DFT results

At the r2SCAN+D3(BJ) level, triclinic C2F6O3 (space group P-1, #2) shows a longest distance from O to its first shell of neighbours of 1.430 Å. At the MACE-MPA-0 (machine-learned potential) level, Nb3Au2 (space group I4/mmm) (+2.4% biaxial strain in the (001) plane) (remark: without LO-TO splitting) shows a highest zone-center phonon frequency of 178 cm⁻¹. At the SevenNet-l3i5 (machine-learned potential) level, KIrS2 (space group P-3m1) shows a shear modulus (Hill average) of 25.50 GPa, a Young's modulus (Hill average) of 67.46 GPa, an elastic constant C11 of 110.9 GPa, an elastic constant C12 of 53.65 GPa, an elastic constant C13 of 31.02 GPa and an elastic constant C33 of 118.6 GPa. At the HSE06+D3(BJ) level, Hg2Br3I (space group Pmm2) shows a calculated band gap of 1.99 eV. According to MACE-MPA-0 (machine-learned potential), hexagonal RuPd5 (space group P-62m, #189) (-1.5% uniaxial strain parallel to [11-20]) has a volume of 15.1 Å³ per atom. According to PET-MAD-S 1.6+D3(BJ) (machine-learned potential), hexagonal La2O3 (space group P-3m1) (-0.75% uniaxial strain along [1-100]) has an energy relative to the unstrained cell of 0.175 meV/atom and a uniaxial stress, positive in tension of -0.514 GPa. At the HSEsol+SOC level, monoclinic Ni2Ag5 (space group C2/m, #12) shows a calculated band gap of 0.00 eV. Measurements on FeRh2Sn (I4/mmm) find a saturation moment per atom of 0.925 μB. At the rev-vdW-DF2 level, tetragonal Heusler FeRh2Sn (remark: not the ground state) shows a net magnetic moment of 0.00 μB per atom. According to MACE-MPA-0 (machine-learned potential), orthorhombic Sr3PdAs4 (space group Immm, #71) has a bulk modulus of 45 GPa. At the SevenNet-l3i5 (machine-learned potential) level, rhombohedral BaSiF (space group R-3m, #166) shows a volume of 23.6 Å³ per atom. At the LDA level, hexagonal Ta4SiC2Sb (space group P-6m2, #187) shows a density of states within about 0.2 eV of the Fermi level of 0.485 states/eV per atom. According to r2SCAN+rVV10, cubic ScAgCuGa (space group F-43m, #216) has a volume of 15.9 Å³ per atom. At the HISS level, tetragonal Ru2CoAl3 (space group P4/mmm, #123) shows a lowest optical phonon at the zone centre (negative if imaginary) of 135.0 cm⁻¹. At the GGA-PBEsol level, Cs2GeSeTe (space group P21/m) shows a mean electron effective mass of 0.30 electron masses. At the TM level, Mg2SeI2 (space group P-3m1) shows a mean electron effective mass of 0.38 electron masses. At the HSE level, tetragonal BaAg2Sn2 (space group I4/mmm, #139) ((100)-plane biaxial strain: +0.75%) shows a density of states within about 0.2 eV of the Fermi level of 0.341 states/eV per atom, an energy relative to the unstrained cell of 0.908 meV/atom and a mean in-plane stress, positive in tension of 0.743 GPa. At the GGA-PBEsol level, InGaNSb (space group Pm) shows a formation energy of 0.04 eV per atom. At the MACE-MPA-0 (machine-learned potential) level, orthorhombic Fe2Pd4CuPt (space group Cmmm, #65) shows a bulk modulus of 180 GPa. At the LDA level, NbRuIrCo (space group Pmmm) (remark: doubtful: it includes the strain energy of another functional's geometry) shows a formation energy of -0.33 eV per atom. At the GGA-PBEsol level, orthorhombic Pt3Pd3Ag3In2Ga (space group Cmm2, #35) shows a formation energy of -0.31 eV per atom. At the r2SCAN+D3(BJ)-ATM level, tetragonal NaBiTi2O6 (bismuth sodium titanate) (space group P4mm, #99) (remark: without LO-TO splitting) shows a highest zone-center phonon frequency of 807 cm⁻¹. At the r²SCAN level, c-boron nitride (+3.6% uniaxial strain parallel to [001]) shows an energy relative to the unstrained cell of 17.97 meV/atom and a uniaxial stress, positive in tension of 27.36 GPa. According to AM05, orthorhombic V2Ag3Au5 (space group Amm2, #38) has a density of states within about 0.4 eV of the Fermi level of 0.778 states/eV per atom, a spin polarisation near the Fermi level of 0.06 % and a largest spin moment on one atom of 0.069 μB. At the HSE12 level, tetragonal Pd5In2Cu (space group I4/mmm, #139) (remark: doubtful) shows a density of states within about 0.2 eV of the Fermi level of 0.225 states/eV per atom. According to GGA-PBEsol, cubic LiZrIrGe (space group F-43m, #216) (remark: without LO-TO splitting) has a highest zone-center phonon frequency of 405 cm⁻¹. At the MACE-MPA-0 (machine-learned potential) level, Pt2IrCu3 (space group P4/mmm) shows a volume of 13.6 Å³ per atom. At the MS-B86bl level, Pb3ZnSe4 (space group P4/mmm) shows a formation energy of -0.36 eV per atom. According to HISS, NbVW (space group P-3m1) (remark: doubtful: it relaxed to a cell whose proportions differ from the given one's by over 8%) has a bulk modulus of 230 GPa. At the PET-OMAD-S (machine-learned potential) level, tetragonal AgCu5 (space group P4/mmm, #123) (-0.75% uniaxial strain parallel to [110]) shows a lowest optical phonon at the zone centre (negative if imaginary) of 79.13 cm⁻¹. According to GGA-PBEsol, hexagonal W3Ta2C5 (space group P-6m2, #187) (fixed W3Mo2C5 cell) has a resistivity from phonons at 300 K (in the basal plane) of 17.24 μΩ cm, a resistivity from phonons at 300 K (along c) of 72.52 μΩ cm, an electron-phonon coupling constant λ of 0.444 and an electrons' mean free path at 300 K of 5.523 nm. According to r²SCAN, In3AlSb4 (space group Pm) has a density of 5.297 g/cm³, a mean distance to the nearest neighbour of 2.756 Å, a lattice constant a of 7.496 Å, a lattice constant b of 4.555 Å, a lattice constant c of 7.882 Å and a β of the conventional cell of 90.01 °. At the HSE level, trigonal Hf2Ti2O (space group P-3m1, #164) shows a calculated band gap of 0.00 eV.